formula; symmetry; experiment; theory; result
D023 zirconium trialuminide; I4/mmm, tetragonal; volume 17.34 Å³/atom (diffraction); LAK; volume 17.5 Å³/atom
AlB2-type titanium diboride; P6/mmm, hexagonal; Young's modulus 565 GPa (polycrystal, 293 K, evaluated trend of published measurements), C11 690 GPa (single crystal), C12 56.5 GPa (single crystal, 300 K, rectangular parallelepiped resonance), C13 93 GPa (single crystal, dynamic resonance), C33 440 GPa (hexagonal, single crystal, 298 K), C44 250 GPa (hexagonal, single crystal, 298 K); r²SCAN; "isotropic Young's modulus 595 GPa; elastic constant C11 675 GPa; elastic constant C12 66.2 GPa; elastic constant C13 105 GPa; elastic constant C33 463 GPa; elastic constant C44 265 GPa"